- tetragonal Hf1 O4 Ti1 in I-4m2, no. 119: r²SCAN lattice constant a 3.887 Å, length of lattice vector c 10.04 Å, crystallographic density Dx 6.354 g cm⁻³, avg. NN distance rNN 1.983 Å, mean nearest-neighbour (NN) distance of titanium for a coordination number of 6 1.978 Å [experiment: Hf1 O4 Ti1 (Pbcn): density = 7.21 g/cm³]
- tetragonal Al1 B1 In2 N4 in I-4, no. 82: PBEsol lattice constant a 4.562 Å, length of lattice vector c 8.536 Å, crystallographic density Dx 6.047 g cm⁻³, avg. NN distance rNN 1.782 Å, minimum distance between any two atoms 1.606 Å
- trigonal Al2 Ga1 N3 in P3m1, no. 156, substitutional carbon on the nitrogen site (C_N) (site 5 of 6), 1 in every 24 substituted: PBE lattice constant a 3.157 Å, length of lattice vector c 15.39 Å, mean dopant–neighbour distance over the 4 closest atoms 1.966 Å, atomic volume change ΔΩ/Ω0 0.534 %
- rhombohedral GeTe: PBEsol lattice constant a 4.156 Å, length of lattice vector c 10.43 Å [experiment: a = 4.17, c = 10.71 Å (rhombohedral)]
- tetragonal LaC2 in I4/mmm, N substituting for C, 1 in 16: r²SCAN lattice constant a 3.939 Å, length of lattice vector c 6.542 Å, mean distance between the dopant and the closest atom 1.274 Å, atomic volume change ΔΩ/Ω0 -1.010 %
- GaTeCl, sheet: r²SCAN lattice constant a 4.115 Å, b lattice parameter 5.889 Å, vertical distance between the top and bottom atoms 5.251 Å
- hexagonal C3 Si2 Ti1 in P63mc, no. 186, substitutional nitrogen on the carbon site (N_C) (next to 4 Si), 5.56% N-doped: r²SCAN lattice constant a 3.133 Å, length of lattice vector c 15.78 Å, mean dopant–neighbour distance over the 4 closest atoms 1.934 Å, atomic volume change ΔΩ/Ω0 -0.546 %
- trigonal Hf2 Se3 Te1 in P-3m1, no. 164: r2SCAN+D3(BJ) lattice constant a 7.590 Å, length of lattice vector c 6.427 Å
- Fe2O3 in R-3c: PBE lattice constant a 4.772 Å, length of lattice vector c 13.31 Å [experiment: a = 5.035 Å (hematite, powder, natural sample, XRD Rietveld refinement)]
- trigonal Pb1 S1 Se2 Sn2 in P3m1, no. 156, substitutional bismuth on the tin site (Bi_Sn) (next to 3 S and 3 Se), 25% Bi-doped: r²SCAN lattice constant a 4.228 Å, length of lattice vector c 10.64 Å, mean dopant–neighbour distance over the 6 closest atoms 2.946 Å, atomic volume change ΔΩ/Ω0 1.475 %
- LiSr4Mg in I422, Zn substituting for Li, 1 in 4: PBEsol lattice constant a 8.487 Å, length of lattice vector c 6.993 Å, mean dopant–neighbour distance over the 10 closest atoms 3.516 Å, atomic volume change ΔΩ/Ω0 -1.544 %
- tetragonal As2 Ba1 Cu1 Zn1 in I-4m2, no. 119, substitutional strontium on the barium site (Sr_Ba), 1 in every 5 substituted: PBE lattice constant a 4.151 Å, length of lattice vector c 12.71 Å, mean dopant–neighbour distance over the 20 closest atoms 3.704 Å, atomic volume change ΔΩ/Ω0 -1.166 %
- monoclinic Mg1 S1 Se4 Zn4 in Cm, no. 8: PBE lattice constant a 7.010 Å, b lattice parameter 4.047 Å, length of lattice vector c 16.75 Å
- triclinic Al1 Ga1 O3 in P1, no. 1: PBEsol lattice constant a 2.984 Å, b lattice parameter 5.738 Å, length of lattice vector c 6.201 Å
- tetragonal C1 In2 La6 O1 in P4/mmm, no. 123, substitutional chlorine on the oxygen site (Cl_O), 1 in every 4 substituted: PBE lattice constant a 5.215 Å, length of lattice vector c 10.46 Å, mean dopant–neighbour distance over the 6 closest atoms 2.806 Å, atomic volume change ΔΩ/Ω0 2.840 %
- trigonal Mo2 S3 Se1 in P3m1, no. 156, substitutional chromium on the molybdenum site (Cr_Mo) (next to 3 S and 3 Se), 12.5% Cr-doped: rev-vdW-DF2 (remark: doubtful) lattice constant a 3.187 Å, length of lattice vector c 12.47 Å, mean dopant–neighbour distance over the 6 closest atoms 2.390 Å, atomic volume change ΔΩ/Ω0 -1.105 %
- D024 HfPd3 in P63/mmc: PBE lattice constant a 5.660 Å, length of lattice vector c 9.289 Å, crystallographic density Dx 12.83 g cm⁻³, avg. NN distance rNN 2.816 Å, minimum distance between any two atoms 2.792 Å [experiment: a = 5.593, c = 9.193 Å (D0_24)]
- rhombohedral Cd1 Pb1 Te2 in R-3m, no. 166: PBE lattice constant a 4.495 Å, length of lattice vector c 21.91 Å, crystallographic density Dx 7.467 g cm⁻³, avg. NN distance rNN 3.130 Å, minimum distance between any two atoms 3.084 Å
- L10-ordered MnGa: PBE lattice constant a 2.716 Å, length of lattice vector c 3.656 Å, crystallographic density Dx 7.675 g cm⁻³, avg. NN distance rNN 2.651 Å, minimum distance between any two atoms 2.651 Å
- hexagonal N1 W1 in P63mc, no. 186: PBEsol lattice constant a 2.887 Å, length of lattice vector c 6.411 Å, crystallographic density Dx 14.20 g cm⁻³, avg. NN distance rNN 1.989 Å, minimum distance between any two atoms 1.989 Å [experiment: N1 W1 (hexagonal, P-6m2): density = 15940 kg/m³]
- rhombohedral Pb1 Se2 Sn1 in R-3m, no. 166, substitutional antimony on the tin site (Sb_Sn), 1 in every 7 substituted: PBE lattice constant a 4.342 Å, length of lattice vector c 21.39 Å, mean dopant–neighbour distance over the 6 closest atoms 2.939 Å, atomic volume change ΔΩ/Ω0 0.746 %
- rhombohedral Al4C3 in R-3m, no. 166, -1.5% biaxial strain in the (0001) plane: PBEsol lattice constant a 3.289 Å, length of lattice vector c 25.14 Å [experiment: unstrained Al4C3 (D7_1, R-3m): a = 3.32, c = 24.95 Å]
- tetragonal Co1 Pt1 Si4 in P4/mmm, no. 123: PBEsol lattice constant a 3.825 Å, length of lattice vector c 5.777 Å, crystallographic density Dx 7.197 g cm⁻³, avg. NN distance rNN 2.344 Å, mean nearest-neighbour (NN) distance of platinum for a coordination number of 8 2.482 Å
- ReSi in P213: PBEsol lattice constant a 4.764 Å [experiment: a = 4.774 Å]